{"compound": "wurtzite CdSe", "space_group": "P63mc", "method": "revPBE+D3", "remark": "of the electrons alone, at long wavelengths", "index of refraction (n)": 2.67, "birefringence": 0.0172, "experiment": "refractive index = 2.64, size of the birefringence = 0.0195 (single crystal, at 2600 nm)"}
{"compound": "orthorhombic FeLaO3", "method": "r²SCANh", "spin magnetic moment of Fe [μB]": 3.92, "experiment": "ordered moment = 4 μB (for Fe, 290 K, neutron powder diffraction)"}
{"compound": "Cr2ZnO4", "space_group": "Fd-3m", "method": "vdW-DF-cx", "formation energy per atom [eV atom⁻¹]": -1.96, "experiment": "formation enthalpy = -1550 kJ/mol, or -2.29 eV/atom (298 K, thermochemical tables)"}
{"compound": "PdH", "space_group": "Fm-3m", "method": "vdW-DF3-opt2", "K_0 [GPa]": 187, "experiment": "bulk modulus = 187 GPa (polycrystal, X-ray diffraction in a diamond anvil cell)"}
{"compound": "monoclinic perovskite MnBiO3", "space_group": "C2/c", "method": "r²SCANh", "theoretical smallest direct gap [eV]": 1.34, "experiment": "band gap = 0.9 eV (monoclinic distorted perovskite, powder, soft X-ray emission and absorption)"}
{"compound": "Tl2O", "space_group": "R-3m", "method": "RPBE", "remark": "it relaxed far from the starting structure", "unit cell dimension a [Å]": 3.716, "unit-cell parameter c [Å]": 53.372, "experiment": "a = 3.516, c = 37.84 Å (diffraction)"}
{"compound": "Bi6Cu3S10I", "space_group": "Pnma", "system": "on the r2SCAN structure", "method": "r²SCAN with independent particles and HSE06's gap, where absorption reaches 1 per μm", "theoretical optical band gap [eV]": 1.53}
{"compound": "sinoite (Si2ON2)", "method": "PET-OMAD, Reuss's bound at 300 K, on a structure that the potential relaxed and DFT didn't", "K_0 [GPa]": 127}
{"compound": "cubic ZnSe", "method": "B3LYP", "theoretical bandgap [eV]": 2.34, "experiment": "band gap = 2.58 eV (sphalerite, at Γ)"}
{"compound": "WEuO4", "space_group": "I41/a", "method": "PBE+D3", "remark": "D3 may have made this false", "spin magnetic moment of Eu [μB]": 6.59, "spin magnetic moment of W [μB]": 0.08}
{"compound": "D0a Ni3Nb", "method": "HSEsol", "atomic volume [Å³ per atom]": 11.6, "experiment": "volume = 12.32 Å³/atom (diffraction)"}
{"compound": "L10 RhTi", "method": "DFT (PBE)", "spin magnetic moment of Ti [μB]": 0.00}